{"formula": "AlB2-type MgB2", "sg": "P6/mmm", "xc": "SevenNet-0 (machine-learned potential)", "energy of formation [eV/atom]": -0.2, "expt.": "formation enthalpy -51.5 kJ/mol (calorimetry)"}
{"formula": "SnGe", "sg": "F-43m", "xc": "GFN1-xTB (tight binding)", "remark": "without LO-TO splitting", "top optical phonon [cm-1]": 229}
{"formula": "TaWAl10", "sg": "P312", "xc": "EAM (force field)", "shear modulus (Hill average) [GPa]": 18.93, "Young's modulus (Hill average) [GPa]": 52.10, "elastic constant C11 [GPa]": 110.0, "elastic constant C12 [GPa]": 71.19, "elastic constant C13 [GPa]": 41.36, "elastic constant C33 [GPa]": 106.5}
{"formula": "CaMg2Sb2", "sg": "P-3m1", "xc": "PET-OMat-S (machine-learned potential)", "volume [Å³/atom]": 29, "expt.": "volume 28.51 Å³/atom (diffraction)"}
{"formula": "Ta2CN", "sg": "P3m1", "xc": "GGA-PBEsol", "density of states within about 0.2 eV of the Fermi level [states/eV per atom]": 0.581}
{"formula": "wurtzite BN", "case": "+1.2% biaxial strain parallel to (0001)", "xc": "PET-OMAD-S (machine-learned potential)", "energy relative to the unstrained cell [meV/atom]": 5.338, "mean in-plane stress, positive in tension [GPa]": 11.79}
{"formula": "chalcopyrite CuInSe2", "sg": "I-42d", "case": "+0.5% biaxial strain parallel to (001)", "xc": "GGA-PBE", "calculated band gap [eV]": 0.0, "expt.": "CuInSe2 (chalcopyrite, I-42d): band gap 1.05 eV (p-type)"}
{"formula": "C54 TiSi2", "case": "-3% biaxial strain parallel to (010)", "xc": "GGA-PBE", "density of states within about 0.2 eV of the Fermi level [states/eV per atom]": 0.354, "energy relative to the unstrained cell [meV/atom]": 37.94, "mean in-plane stress, positive in tension [GPa]": -15.36}